Simulation summary

layered perovskite Sr2Nb2O7 (#36) | r2SCAN (remark: without LO-TO splitting) | highest phonon wavenumber at q = 0 (without LO–TO splitting) 859 cm-1 [experimental value: highest zone-centre phonon 864.9 cm⁻¹ (300 K, Raman scattering)]
NaTlO2 (#166) | r2SCAN (remark: without LO-TO splitting) | highest phonon wavenumber at q = 0 (without LO–TO splitting) 436 cm-1
InVTe2O8 (#14) | r2SCAN+rVV10 (remark: without LO-TO splitting) | highest phonon wavenumber at q = 0 (without LO–TO splitting) 966 cm-1
BiRuO4 (#14) | r2SCAN (remark: without LO-TO splitting) | highest phonon wavenumber at q = 0 (without LO–TO splitting) 730 cm-1